Calculated properties

Formula, Symmetry, Functional, Result, measured
MgSiO₃, No. 51, hybrid DFT (HSE06), theoretical E_g^dir 6.59 eV, "MgSiO3 (enstatite, Pbca): band gap 8.8 eV (300 K, normal-incidence specular reflectance)"
BaAl2O(BO3)2, Cmcm, hybrid DFT (HSE06), theoretical E_g^dir 5.64 eV, BaAl2O(BO3)2 (R32): optical gap 6.19 eV
Ca₂Pb₂MgSnTe₆, No. 12, hybrid DFT (HSE06), theoretical E_g^dir 1.45 eV; theoretical band gap in the presence of spin-orbit coupling 0.83 eV, -
SrCe₂O₄, No. 122, hybrid DFT (HSE06), theoretical E_g^dir 3.55 eV; theoretical band gap in the presence of spin-orbit coupling 3.48 eV, -
K₂PbS₂, No. 157, HSEsol, theoretical E_g^dir 2.02 eV; theoretical band gap in the presence of spin-orbit coupling 1.78 eV; density 3.94 g/cc; decomposition energy ΔE_d (compound minus competing phases) 80 meV atom⁻¹, -
AgBi₁₁In₂₀O₄₈, No. 5, r²SCANh, theoretical E_g^dir 1.03 eV; theoretical band gap in the presence of spin-orbit coupling 1.02 eV; density 7.75 g/cc; decomposition energy ΔE_d (compound minus competing phases) 137 meV atom⁻¹, -
CdZnSi₂P₄, No. 82, hybrid DFT (HSE06), theoretical E_g^dir 2.12 eV; theoretical band gap in the presence of spin-orbit coupling 2.11 eV; density 3.69 g/cc; decomposition energy ΔE_d (compound minus competing phases) 11 meV atom⁻¹, -
h-GaTe, -, HSE06+D3, theoretical E_g^dir 1.19 eV; theoretical band gap in the presence of spin-orbit coupling 0.64 eV; density 5.73 g/cc; decomposition energy ΔE_d (compound minus competing phases) -63 meV atom⁻¹, "GaTe (P63/mmc): smallest direct gap 1.45 eV (film, optical transmission); GaTe (monoclinic, C2/m): density 5.44 g/cm³"